Computed values

Formula, Symmetry, Case, Functional, Remark, Result, expt.
huanzalaite (MgWO4), -, (001) in-plane biaxial strain of +1.6%, r2SCAN, without LO-TO splitting, maximum zone-center phonon frequency (no LO-TO splitting) 907 cm⁻¹, unstrained MgWO4 (P2/c): highest zone-centre phonon 917 cm⁻¹ (Raman spectroscopy)
KLi2SbS4, "I-42m, #121", -, mBEEF, -, V/N 25 Å^3/atom, -
RhZn2In, "I-4m2, #119", -, vdW-DF2, -, V/N 18 Å^3/atom, -
TeO2, "P2_12_12_1, #19", -, PBEsol, without LO-TO splitting, maximum zone-center phonon frequency (no LO-TO splitting) 780 cm⁻¹, "TeO2 (P43212): highest zone-centre phonon 786 cm⁻¹ (single crystal, 85 K, Raman scattering)"
B1 BaO, -, (110) in-plane biaxial strain of +0.5%, DD-r2SCANH, -, calculated minimum direct band gap 4.177 eV, "unstrained BaO (NaCl type, Fm-3m): smallest direct gap 3.98 eV (single crystal, 2 K, direct gap at X point)"
tetragonal scheelite BiVO4, -, (001) in-plane biaxial strain of +1%, MACE-MPA-0 (machine-learned potential), -, energy difference ΔE with respect to the unstrained lattice 1.641 meV atom⁻¹; direction-averaged in-plane stress σip (positive for tension) 1.963 GPa, -
In4AuSb5, "Imm2, #44", -, r2SCAN, without LO-TO splitting, maximum zone-center phonon frequency (no LO-TO splitting) 171 cm⁻¹, -
La4NiPt3Si4, "C2, #5", under 1.5 GPa pressure, PBEsol, -, calculated VBM–CBM gap 0.0 eV, -